monoclinic Al$_{7}$N$_{2}$As$_{5}$ (No. 8); LAK; calculated widest gap near the Fermi level: 0.428 eV; calculated gap between filled and empty levels: 0.428 eV
rhombohedral NaSr$_{3}$RuO$_{6}$ (No. 167), Mn substitutional on Ru, site fraction 1/4; hybrid DFT (HSE06) (remark: not the ground state); calculated widest gap near the Fermi level: 2.286 eV; calculated gap between filled and empty levels: 0.000 eV; net spin moment of the cell: 11 μB; largest spin moment on one atom: 2.842 μB
trigonal Zn$_{8}$SSe$_{7}$ (No. 156), neutral Se monovacancy (site 1 of 7), 48-site supercell; DFT (PBEsol); calculated widest gap near the Fermi level: 1.366 eV; calculated gap between filled and empty levels: 1.366 eV
β-BiTaO$_{4}$; hybrid DFT (HSE06); calculated widest gap near the Fermi level: 4.195 eV; calculated gap between filled and empty levels: 4.195 eV; vs observed: band gap 2.77 eV (powder, UV-visible diffuse reflectance)
wolframite-type ScTaO4 (P2/c), Hf substituting for Ta, 1 in 4; BEEF-vdW; calculated widest gap near the Fermi level: 4.086 eV; calculated gap between filled and empty levels: 0.000 eV
tetragonal GaAl$_{2}$N$_{3}$ (No. 129), P substitutional on N (next to 5 Al and 1 Ga), site fraction 1/24; PBE0; calculated widest gap near the Fermi level: 3.180 eV; calculated gap between filled and empty levels: 3.180 eV; vs observed: GaAl2N3 (alloy, P63mc): band gap 4.87 eV (film, optical transmittance and reflectance)
triclinic Cd$_{6}$S$_{5}$Se (No. 1), P substitutional on S (site 5 of 5), site fraction 1/10; PBEsol0 (remark: doubtful: a hybrid seldom loses a moment, so this one has probably kept a false state from its start); calculated widest gap near the Fermi level: 1.639 eV; calculated gap between filled and empty levels: 0.000 eV; net spin moment of the cell: 0.000 μB; largest spin moment on one atom: 0.000 μB
Ga7P3As3Sb (R3m); hybrid DFT (HSE06); calculated widest gap near the Fermi level: 0.557 eV; calculated gap between filled and empty levels: 0.557 eV
Y2ScInN4 (C2/m), neutral Y vacancy (site 1 of 2), 32-atom cell; HISS; calculated widest gap near the Fermi level: 1.385 eV; calculated gap between filled and empty levels: 0.324 eV; net spin moment of the cell: 3 μB; largest spin moment on one atom: 0.718 μB
monoclinic HfSn$_{3}$S$_{6}$Se$_{2}$ (No. 12); DD-r2SCANH; calculated widest gap near the Fermi level: 1.420 eV; calculated gap between filled and empty levels: 1.420 eV
PbTiO3 (C2/c), P substituting for O (site 2 of 3), 1 in 24; DFT (PBEsol); calculated widest gap near the Fermi level: 1.371 eV; calculated gap between filled and empty levels: 0.360 eV
monoclinic Mg$_{2}$HgZnTe$_{4}$ (No. 6); hybrid DFT (HSE06); calculated widest gap near the Fermi level: 1.488 eV; calculated gap between filled and empty levels: 1.488 eV
monoclinic Pb$_{7}$S$_{5}$SeTe (No. 8), neutral Se antisite on the S site (site 3 of 5), 42-site supercell; DFT (PBEsol); calculated widest gap near the Fermi level: 0.239 eV; calculated gap between filled and empty levels: 0.239 eV
RbB2NbO6 (Pmn21), Ta substituting for Nb, 1 in 4; hybrid DFT (HSE06); calculated widest gap near the Fermi level: 4.832 eV; calculated gap between filled and empty levels: 4.832 eV
sillimanite (Al$_{2}$SiO$_{5}$), Sb substitutional on Al (4-fold site), site fraction 1/8; hybrid DFT (HSE06); calculated widest gap near the Fermi level: 4.044 eV; calculated gap between filled and empty levels: 4.044 eV; vs observed: undoped Al2SiO5 (Pnma): band gap 9.1 eV (single crystal, XPS valence edge plus core-level electron energy loss onset)
orthorhombic MnAlF$_{5}$ (No. 63), Ge substitutional on Al, site fraction 1/6; hybrid DFT (HSE06) (remark: doubtful: the run may have ended in a false, metastable or unconverged electronic or spin state); calculated widest gap near the Fermi level: 2.093 eV; calculated gap between filled and empty levels: 1.691 eV; net spin moment of the cell: 29 μB
zero-dimensional perovskite Cs$_{4}$PbBr$_{6}$, In substitutional on Pb, site fraction 1/4; hybrid DFT (HSE06); calculated widest gap near the Fermi level: 2.028 eV; calculated gap between filled and empty levels: 0.981 eV; net spin moment of the cell: 1 μB; largest spin moment on one atom: 0.396 μB; vs observed: undoped Cs4PbBr6 (R-3c): optical gap 3.94 eV (single crystal, 295 K, optical absorption)
rhombohedral Ca$_{2}$LaBiO$_{6}$ (No. 148), S substitutional on O, 2.38% S doping; hybrid DFT (HSE06); calculated widest gap near the Fermi level: 3.404 eV; calculated gap between filled and empty levels: 3.404 eV
orthorhombic Cu$_{2}$ZnSiSe$_{4}$, Sb substitutional on Cu, site fraction 1/8; hybrid DFT (HSE06); calculated widest gap near the Fermi level: 1.015 eV; calculated gap between filled and empty levels: 1.015 eV; vs observed: Cu2ZnSiSe4 (Pmn21): band gap 2.35 eV (roughly, a direct gap, at room temperature, by electrolyte electroreflectance, on a single crystal)
rhombohedral SrBi$_{2}$HfO$_{6}$ (No. 146), Sb substitutional on Bi (site 2 of 2), site fraction 1/6; RS-DDH; calculated widest gap near the Fermi level: 4.430 eV; calculated gap between filled and empty levels: 4.430 eV
tetragonal FeF$_{3}$ (No. 141), Mg substitutional on Fe, site fraction 1/8; hybrid DFT (HSE06); calculated widest gap near the Fermi level: 2.179 eV; calculated gap between filled and empty levels: 0.041 eV; net spin moment of the cell: 5.985 μB; largest spin moment on one atom: 4.354 μB
trigonal LaH$_{6}$P$_{3}$O$_{12}$ (No. 143), Si substitutional on P, site fraction 1/9; DSH (remark: doubtful); calculated widest gap near the Fermi level: 4.742 eV
monoclinic In$_{2}$Al$_{5}$P$_{2}$As$_{5}$ (No. 8), neutral Al monovacancy (site 1 of 5), 42-site supercell; SCAN+rVV10; calculated widest gap near the Fermi level: 1.199 eV; calculated gap between filled and empty levels: 0.000 eV
orthorhombic CaScCuSe$_{3}$ (No. 63), Cd substitutional on Cu, site fraction 1/6; mTASK; calculated widest gap near the Fermi level: 1.610 eV; calculated gap between filled and empty levels: 0.000 eV